Q: What does DFT (r2SCAN) give for Gd2YbTlN in P4/mmm?
A: The highest magnetic moment on any atom is 7.00 μ_B, the μ0M is 0.00 T, the abs(P(EF)) is 0.0 % and the energy gain of the FM state over the most stable alternative spin configuration is -20 meV per magnetic atom.

Task: estimate the r²SCAN+rVV10 result for La₆Sn₃Br₂Cl₄ in P3m1.
Answer: total magnetic moment per atom 0.00 μB/atom

Q: What does DFT (r2SCAN) give for Ni₂MnIn in Fm3̄m?
A: The highest magnetic moment on any atom is 3.85 μ_B, the μ0M is 1.03 T, the abs(P(EF)) is 58 % and the energy gain of the FM state over the most stable alternative spin configuration is 33 meV per magnetic atom.
When it is measured, the ordered moment is 3.7 μB (for Mn, 15 K, XMCD) and the saturation moment per atom is 1.11 μB (L2_1).

Task: estimate the DFT (r2SCAN) result for Eu₂CdN₂ in I4/mmm.
Answer: shear modulus μ 57 GPa and Young's modulus 140 GPa

Task: estimate the DFT (r2SCAN) result for BaZn₂ in P6/mmm.
Answer: formation energy per atom -0.20 eV per atom

Q: What does DFT (PBE) give for LiMgSn in P-62m?
A: The total magnetic moment per atom is 0.00 μB/atom.

Task: estimate the DFT (r2SCAN) result for LiCuO₂ in C2/m (NM calculation).
Answer: formation energy per atom -1.25 eV per atom

Q: What does DFT (r2SCAN) give for KB₂AsO₆ in P1 (NM calculation)?
A: The theoretical Eg^dir is 4.72 eV.

Q: What does DFT (r2SCAN) give for Nb₃Ni₁₂Rh₈B₆ in Fm3̄m (remark: the magnetic order is undecided)?
A: The highest magnetic moment on any atom is 0.22 μ_B, the μ0M is 0.13 T and the abs(P(EF)) is 11 %.

Task: estimate the hybrid DFT (HSE06) result for Ba₂SrCl₆ in P6̄2m.
Answer: theoretical Eg^dir 5.66 eV

Q: What does r²SCAN+rVV10 give for CdSb in Fm3̄m?
A: The volume per atom is 26.3 Å³/atom.
As measured, CdSb (Pbca) has a volume of 28.46 Å³/atom (diffraction).

Task: estimate the r²SCAN+rVV10 with independent particles and HSE06's gap, at 589 nm result for BiSb₃O₈ in C2 (gap: HSE06, wavelength: 589, thickness: 500).
Answer: index of refraction at λ = 589 nm (if hν is below the direct bandgap) 2.23 and birefringence Δn at 589 nm for a photon energy below the direct gap 0.106